Simulation summary

| Compound | Space group | System | observed | Method | Remark | Result |
|---|---|---|---|---|---|---|
| Ta₂ZrHfO₉ | C2/m, #12 | - | - | HSE06 | - | volume per atom 14.2 Å^3/atom |
| Sn₂Ag₂Ge₃P₆ | I-42m, #121 | - | - | r²SCAN | - | volume per atom 21.9 Å^3/atom |
| Ta₂YO₅N | Pc, #7 | - | - | HSEsol | - | volume per atom 12.0 Å^3/atom |
| α-Al2O3 | R-3c | - | thermal conductivity 0.3 W/(cm K) (corundum, in the basal plane, 298 K), thermal conductivity 38.9 W/(m K) (corundum, along c, 298 K) | r²SCAN | - | lattice thermal conductivity along the a axis at 300 K from the Boltzmann transport equation with r2SCAN 34.67 W m-1 K-1; b-axis κl at T = 300 K obtained by solving the BTE with the r²SCAN functional 34.67 W m-1 K-1; c-axis lattice thermal conductivity at 300 K from the Boltzmann transport equation with r2SCAN 38.19 W m-1 K-1; phonon mean free path at which the normalized cumulative κL reaches 0.5 (BTE with r2SCAN, T = 300 K) 49.4 nm; mean κ_lat at 300 K with no phonon–isotope scattering (r2SCAN phonon BTE) 35.90 W m-1 K-1; four-phonon scattering rate of heat-carrying phonons normalized to their total rate at 300 K (Boltzmann equation, r2SCAN functional) 3.2 % |
| CuAlSi2As4 | Pc | - | - | Boltzmann equation in the hybrid HSE06 | - | relative weight of the Wigner coherence term in κ_lat at 300 K (BTE with the HSE06 hybrid functional) 1.08 %; anisotropy factor κ_lat(max)/κ_lat(min) at T = 300 K from the BTE with the HSE06 hybrid functional 1.09; lattice thermal conductivity along the least conductive direction at 300 K (BTE, HSE06) 20.45 W m-1 K-1; average phonon linewidth as a percentage of frequency at 300 K from a BTE calculation at the HSE06 level 0.53 %; Tr(κph)/3 at 300 K at the HSE06 level 21.3 W m-1 K-1 |
| PdNa₂C₄ | P2₁/c, #14 | - | - | HSE06 | - | computed energy gap 2.80 eV |
| BiAuNa₂ | Cmcm, #63 | temperature: 600, bands: hse06, carriers: electrons, doping: 19 | - | AMSET without the carriers' screening of phonons (r2SCAN's bands fitted to HSE06's, with spin-orbit coupling) | - | electron mobility at 600 K (AMSET) 131 cm²/(V s); AMSET electron mobility along the second-best axis at 600 K 61 cm²/(V s); ratio of POP to total scattering rate for electrons in the pristine crystal at T = 600 K 91 %; electron POP scattering rate at 600 K (undoped crystal) 58.0 per ps; electron mobility at n = 10¹⁹ cm⁻³ and 600 K (AMSET) 116 cm²/(V s); AMSET n-type conductivity at 600 K for n = 10¹⁹ cm⁻³ 188 S/cm |
| Fe₂BaAs₂(103) surface | I4/mmm, #139 | - | Fe2BaAs2 (122-type iron arsenide, I4/mmm): work function 1.8 eV ((001) face, photoemission spectroscopy) | r²SCAN | - | work function φ 3.55 eV |
| Re₂WBaN₆ | Amm2, #38 | - | - | r²SCAN | - | volumetric mass density 8.99 g/cm³; energy relative to competing phases 99 meV/atom; E_coh per atom 5.79 eV/atom; density of states at the Fermi energy 0.51 per eV per atom |
| Ag₂GeTeSe₂ | Cmc2₁, #36 | - | - | r²SCAN | - | elastic shear modulus 13 GPa; elastic modulus (E) 37 GPa |
| V8O | P42/mnm | - | - | r²SCAN | - | bulk modulus K 211 GPa |
| Cu₂Mn₃As₃(001) surface | I4/mmm, #139 | - | - | r²SCAN | - | γ_surf 0.61 J/m^2 |
| HfBi₂La₂CaO₄ | Amm2, #38 | - | - | r²SCAN | - | E_form -2.71 eV/atom |
| Po₂Te₃ | R-3m, #166 | - | - | r2SCAN+rVV10 | - | a-axis plasma frequency 9.98 eV; ωp (E ∥ b) 9.98 eV; plasma energy along the c direction 8.05 eV; maximum plasma frequency over all directions 9.98 eV |
| ZrTe₂ | R-3m, #166 | - | - | r2SCAN+D4, from the optical spectrum | - | conduction-electron plasma energy 1.63 eV |
| Ti₂Ba₂O₅ | P4/mmm, #123 | - | - | r²SCAN | - | volumetric mass density 5.78 g/cm³; energy relative to competing phases 49 meV/atom; E_coh per atom 6.21 eV/atom; density of states at the Fermi energy 0.19 per eV per atom |
| Sc₃NaS₄ | P6₃mc, #186 | - | - | r2SCAN+rVV10, for the best-conducting or the mean polarisation | above a zero of ε1 at 0.24 eV that is too damped to count | ħω_p of the lowest plasmon (most conductive polarisation or polarisation average) 18.68 eV |
| NbNiSbO₆ | P-42₁m, #113 | - | - | r2SCAN+U | - | volumetric mass density 6.03 g/cm³; energy relative to competing phases 32 meV/atom |
| BeLi₂Ge | F-43m, #216 | - | - | r2SCAN+rVV10 | - | volumetric mass density 3.27 g/cm³; energy relative to competing phases 49 meV/atom; E_coh per atom 3.04 eV/atom |
| AgLaSe₂ | P-42₁m, #113 | - | - | r2SCAN+rVV10 | - | volumetric mass density 6.10 g/cm³; energy relative to competing phases 52 meV/atom; E_coh per atom 4.67 eV/atom |
| Al₃RuMn | P3m1, #156 | - | - | r²SCAN | - | computed energy gap 0.00 eV |
| CsScSe₂O₆ | Pnma, #62 | - | - | r2SCAN+rVV10 | - | E_form -1.94 eV/atom |
| MoV₂H | I-4m2, #119 | - | - | phonons alone in r2SCAN, at 300 K | - | electron mean free path λ at 300 K (r2SCAN) 8.8 nm |
| Ge3N4 | P31c | - | - | r²SCAN | - | total magnetic moment per atom 0.00 Bohr magnetons per atom |
| InScSb₂B₃N₃Te₆ | P3, #143 | - | - | rev-vdW-DF2 | - | total magnetic moment per atom 0.00 Bohr magnetons per atom |
| CdIn3SnP5 | C2221 | (501) surface | - | r2SCAN+rVV10 | - | γ_surf 0.86 J/m^2 |
| Ag2GaAlTe4 | I-4 | temperature: 600, bands: hse06, carriers: electrons, doping: 19 | - | strained cells' levels (r2SCAN, without spin-orbit coupling) | - | deformation potential Ξ of the conduction band 6.0 eV |
| NaPbZrVO6 | R3m | - | - | r²SCAN | - | bulk modulus K 111 GPa |
| Be₂Ge | Fm-3m, #225 | - | - | r²SCAN | - | total magnetic moment per atom 0.00 Bohr magnetons per atom |
| NbO₂(102) surface | I4₁/amd, #141 | - | - | r²SCAN | - | work function φ 3.14 eV |
| VRh3 | Pm-3m | (221) surface | - | r²SCAN | - | work function φ 4.62 eV |
| InHfScN | P6₃mc, #186 | - | - | r²SCAN | - | intrinsic resistivity at 300 K 12.9 μΩ cm |